{"compound": "Hf2 Ni1 Ta1", "space_group": "#123", "system": "(110) surface, 11.0 Å thick", "method": "r2SCAN meta-GGA", "density of electronic states g(E) within roughly 0.2 eV on either side of the Fermi level [states/eV per atom]": 0.931}
{"compound": "Zn2SnAs3", "space_group": "Cc", "system": "(010) surface, 6.1 Å film", "method": "GGA-PBEsol", "density of electronic states g(E) within roughly 0.2 eV on either side of the Fermi level [states/eV per atom]": 0.786}
{"compound": "Cu1 Fe1 Hf2", "space_group": "#225", "method": "r2SCAN meta-GGA", "lattice constant a [Å]": 6.382, "density ρ [g/cm3]": 12.18, "mean nearest-neighbour distance [Å]": 2.763, "minimum nearest-neighbour distance [Å]": 2.763}
{"compound": "Pu2ZnGa3", "space_group": "R-3m", "method": "r2SCAN meta-GGA", "magnetic moment per atom [μ_B/atom]": 1.87}
{"compound": "Cd3 Hg2 Se2 Te3", "space_group": "#8", "method": "PET-OMAD-S (machine-learned potential)", "G_VRH [GPa]": 13.47, "Young's modulus (Voigt–Reuss–Hill average) [GPa]": 36.65, "Poisson's ratio from the Hill-averaged bulk and shear moduli": 0.360, "isotropic aggregate VP [km/s]": 3.042, "polycrystalline transverse sound velocity [km/s]": 1.423, "Debye temperature from elastic wave velocities [K]": 150.4}
{"compound": "Au1 Co1 La6 Rh2", "space_group": "#146", "system": "Va_La⁰ defect (site 1 of 2), supercell size: 30 atoms", "method": "HSE06 hybrid DFT", "density of electronic states g(E) within roughly 0.4 eV on either side of the Fermi level [states/eV per atom]": 0.632}
{"compound": "tetragonal tungstia", "space_group": "#129", "method": "DFT-LDA", "G_VRH [GPa]": 104.4, "Young's modulus (Voigt–Reuss–Hill average) [GPa]": 268.9, "second-order elastic constant C11 [GPa]": 360.8, "second-order elastic constant C12 [GPa]": 216.0, "second-order elastic constant C13 [GPa]": 126.4, "second-order elastic constant C33 [GPa]": 284.3}
{"compound": "Ir1 Rh2 Ta3", "space_group": "#123", "method": "r²SCAN-L", "density of electronic states g(E) within roughly 0.4 eV on either side of the Fermi level [states/eV per atom]": 0.771}
{"compound": "Mg2 O3 Zn1", "space_group": "#40", "system": "Va_Zn⁰ defect, supercell size: 24 atoms", "method": "r2SCAN meta-GGA", "net spin magnetization integrated over the cell [μ_B]": 2, "largest on-site spin moment [μ_B]": 0.381}
{"compound": "Ni1 Pd5", "space_group": "#12", "method": "r2SCAN meta-GGA", "magnetic moment per atom [μ_B/atom]": 0.46}
{"compound": "kesterite-type Cu2ZnGeTe4", "system": "Cr_Cu defect (site 2 of 2), substituted fraction x = 1/8", "method": "PET-OMat-S (machine-learned potential)", "substitutional energy [eV]": 0.82}
{"compound": "titanium(IV) oxide-II", "space_group": "#60", "method": "GW (G₀W₀@r²SCAN)", "theoretical largest eigenvalue gap in the neighborhood of the Fermi level [eV]": 4.106, "theoretical HOMO-LUMO gap [eV]": 4.106, "experiment": "TiO2 (Pbcn): band gap 3.18 eV (powder, nanostructure, valence-loss EELS and UV-VIS diffuse reflectance)"}